Computed values

We ran r²SCAN on Zn4SSe2Te (space group P3m1, No. 156) and found that its calculated Eg is 0.89 eV.
When AlCu2GaO4 (space group P-3m1, No. 164) is calculated with GW (G0W0 from PBE), the calculated Eg is 2.52 eV. As measured, CuAl0.5Ga0.5O2 (alloy, R-3m) has a band gap of 2.84 eV (optical absorption).
We ran GGA-PBE on PtSi (space group P63/mmc) and found that its density of electronic states g(E) within roughly 0.2 eV on either side of the Fermi level is 0.364 states/eV per atom and its Fermi-surface average of vF is 8.899 10⁵ m/s.
When FeCoPt2B4 (space group Pm, No. 6) (same cell size and shape as FeCoNi2B4) is calculated with LDA, the mean nearest-neighbor separation is 1.892 Å and the average of the 7 shortest interatomic distances from the Pt site is 2.219 Å.